{"compound": "FeNiB2", "space_group": "Amm2", "system": "-1.5% biaxial strain in the (001) plane, other dimensions held", "method": "PBEsol", "average nearest-neighbor distance ⟨dNN⟩ [Å]": 1.941, "distance from iron to the closest atom in its first coordination shell [Å]": 2.085, "longest Fe–neighbour distance in the first coordination sphere [Å]": 2.097}
{"compound": "Cs2SnBr3I3", "space_group": "Fmm2", "system": "+2.25% biaxial strain in the (001) plane, other dimensions held", "method": "PBE", "average nearest-neighbor distance ⟨dNN⟩ [Å]": 3.080, "distance from iodine to the closest atom in its first coordination shell [Å]": 2.896, "longest I–neighbour distance in the first coordination sphere [Å]": 2.903}
{"compound": "Ga4Al4N5P3", "space_group": "Pm", "system": "-2.25% uniaxial strain along [001], other dimensions held", "method": "PBE", "average nearest-neighbor distance ⟨dNN⟩ [Å]": 1.991, "distance from gallium to the closest atom in its first coordination shell [Å]": 1.960, "longest Ga–neighbour distance in the first coordination sphere [Å]": 2.280}
{"compound": "BSb", "system": "ultrathin sheet", "method": "PBEsol", "average nearest-neighbor distance ⟨dNN⟩ [Å]": 2.138, "vertical height h between the lowest and highest atoms [Å]": 0.000, "lattice constant a [Å]": 3.704, "⟨d⟩ from the Sb site to its 3 NNs [Å]": 2.138}
{"compound": "NaSr2O6Br", "space_group": "Fm-3m", "system": "on the lattice of NaSr2O6I", "method": "PBEsol", "average nearest-neighbor distance ⟨dNN⟩ [Å]": 2.063, "⟨d⟩ from the Br site to its 6 NNs [Å]": 1.804}
{"compound": "wurtzite GaAs", "space_group": "P63mc", "method": "PBEsol", "average nearest-neighbor distance ⟨dNN⟩ [Å]": 2.461, "lattice constant a [Å]": 4.011, "c-axis lattice parameter [Å]": 6.607, "⟨d⟩ from the Ga site to its 4 NNs [Å]": 2.463, "experiment": "a = 3.989, c = 6.564 Å (powder)"}
{"compound": "NiTe", "system": "sheet", "method": "PBE", "average nearest-neighbor distance ⟨dNN⟩ [Å]": 2.520, "vertical height h between the lowest and highest atoms [Å]": 3.568, "lattice constant a [Å]": 3.345, "b [Å]": 3.860, "⟨d⟩ from the Ni site to its 8 NNs [Å]": 2.559}
{"compound": "Ag5PS4I2", "space_group": "Amm2", "system": "+2% biaxial strain in the (001) plane, other dimensions held", "method": "PBEsol", "average nearest-neighbor distance ⟨dNN⟩ [Å]": 2.387, "distance from iodine to the closest atom in its first coordination shell [Å]": 2.846, "longest I–neighbour distance in the first coordination sphere [Å]": 3.164}
{"compound": "K2NaFeF6", "space_group": "Fm-3m", "system": "on the lattice of Rb2NaFeF6", "method": "PBE", "average nearest-neighbor distance ⟨dNN⟩ [Å]": 2.226, "⟨d⟩ from the K site to its 12 NNs [Å]": 3.051}
{"compound": "RbCdF3", "space_group": "Pm-3m", "system": "on the lattice of CsCdF3", "method": "PBE", "average nearest-neighbor distance ⟨dNN⟩ [Å]": 2.470, "⟨d⟩ from the Rb site to its 12 NNs [Å]": 3.225}
{"compound": "YSc3InN5", "space_group": "Cm", "system": "-1.5% biaxial strain in the (010) plane, other dimensions held", "method": "PBEsol", "average nearest-neighbor distance ⟨dNN⟩ [Å]": 2.221, "distance from indium to the closest atom in its first coordination shell [Å]": 2.230, "longest In–neighbour distance in the first coordination sphere [Å]": 2.356}
{"compound": "WSe2", "space_group": "P6_3/mmc", "system": "on the lattice of WS2", "method": "rVV10", "average nearest-neighbor distance ⟨dNN⟩ [Å]": 2.534, "⟨d⟩ from the Se site to its 3 NNs [Å]": 2.534}